{"compound": "Fe2Pd2Ni3", "space_group": "C2/m", "method": "LDA+SOC", "calculated band gap [eV]": 0.0}
{"compound": "tetragonal CuFeS2", "space_group": "I-4, #82", "system": "+1.5% strain applied along the [001] axis", "observed": "unstrained CuFeS2 (chalcopyrite, I-42d): band gap = 0.53 eV", "method": "PBEsol", "calculated band gap [eV]": 0.0}
{"compound": "orthorhombic KLaAs", "space_group": "Imm2, #44", "method": "r²SCAN", "calculated band gap [eV]": 0.0}
{"compound": "trigonal NbMo3Se2Te6", "space_group": "P3m1, #156", "method": "LDA", "calculated band gap [eV]": 0.0}
{"compound": "Ge2Bi2Se5", "system": "sheet", "method": "HSE06", "calculated band gap [eV]": 1.1}
{"compound": "tetragonal ordered AlP0.4As0.6", "space_group": "I-4m2, #119", "system": "at a pressure of 1 GPa", "method": "WC", "calculated band gap [eV]": 1.3}
{"compound": "monoclinic RbNaCdTe2", "space_group": "C2, #5", "method": "HSE06", "calculated band gap [eV]": 1.8}
{"compound": "PdInF6", "space_group": "P-1", "method": "AM05", "calculated band gap [eV]": 0.0}
{"compound": "LaLuO3", "space_group": "P3m1", "system": "+1.6% biaxial strain in the (11-20) plane", "observed": "LaLuO3 (Pnma): optical gap = 5.6 eV (at an unstated temperature, on a single crystal)", "method": "PBEsol+D3(BJ)", "calculated band gap [eV]": 4.0}
{"compound": "orthorhombic TiV2W", "space_group": "Immm, #71", "method": "HSE12s", "calculated band gap [eV]": 0.0}
{"compound": "cubic MnRhCoSi", "space_group": "F-43m, #216", "system": "(001) biaxial strain, ε = -1%", "method": "HSE12", "calculated band gap [eV]": 0.0}
{"compound": "monoclinic BaSr2Mg3O6", "space_group": "C2, #5", "method": "optB86b-vdW", "calculated band gap [eV]": 3.2}
{"compound": "rhombohedral Al7PAs2Sb4", "space_group": "R3m, #160", "system": "at a pressure of 2 GPa", "method": "GW (G0W0@PBEsol)", "calculated band gap [eV]": 1.2}
{"compound": "triclinic Li2ZnBr2I2", "space_group": "P1, #1", "system": "+1% strain applied along the [010] axis", "method": "GLLB-SC", "calculated band gap [eV]": 5.6}
{"compound": "orthorhombic Pd2Pt2Ni3", "space_group": "Cmmm, #65", "method": "r²SCAN", "calculated band gap [eV]": 0.0}
{"compound": "tetragonal Ta4FeIr3", "space_group": "I4/mmm, #139", "system": "at the lattice parameters of Hf4FeIr3", "method": "r²SCAN", "calculated band gap [eV]": 0.0}